| Compound | Space group | Case | Functional | Volume per atom [Å³ per atom] | measured |
|---|---|---|---|---|---|
| moissanite-6H (SiC) | - | -1.5% [0001] uniaxial strain | GFN1-xTB (tight binding) | 11.2 | unstrained SiC (6-layer polytype, P63mc): volume 10.36 Å³/atom (diffraction) |
| ZnInAlO$_4$ | R3m | - | PET-OMat-S (machine-learned potential) | 11.6 | - |
| galena (PbS) | Fm-3m | +3% biaxial strain in the (111) plane | PW91 | 27.7 | unstrained PbS (Fm-3m): volume 26.15 Å³/atom (diffraction) |
| antifluorite Li$_2$S | - | - | DFT (PBE) | 15.5 | volume 15.62 Å³/atom (diffraction) |
| AgMo | P4/nmm | - | AM05 | 16.2 | - |
| B4 ZnO | - | under biaxial strain of -0.5% in the (0001) plane | DFT (PBEsol) | 11.7 | unstrained ZnO (P63mc): volume 11.90 Å³/atom (293 K, diffraction) |
| alpha-Li$_2$O | - | - | PET-OMAD-S (machine-learned potential) | 8.0 | volume 8.22 Å³/atom (diffraction) |
| InGaSb$_2$ | P4/mmm | - | DFT (PBEsol) | 25.5 | - |
| MgAg2In | Fm-3m | - | DFT (PBEsol) | 18.3 | - |
| VNbCS | R3m | - | DFT (PBEsol) | 12.4 | - |
| CsAu$_2$ | P6/mmm | - | PET-MAD-S 1.6 (machine-learned potential) | 33.3 | - |
| Ga$_2$AlP$_3$ | I$\bar{4}$m2 | - | PET-OMat-S (machine-learned potential) | 20.9 | - |
| rock-salt SrS | - | pressurized to 6 GPa | DFT-LDA | 23.9 | SrS (Fm-3m) at ambient pressure: volume 27.27 Å³/atom (diffraction) |
| BPSe4 | I-4 | - | DFT (PBEsol) | 22.2 | - |
| Ti$_2$CO | R$\bar{3}$m | - | DFT (PBEsol) | 9.8 | - |
| Hf$_2$ZrC$_2$N | P3m1 | - | PET-OMAD-S (machine-learned potential) | 12.1 | - |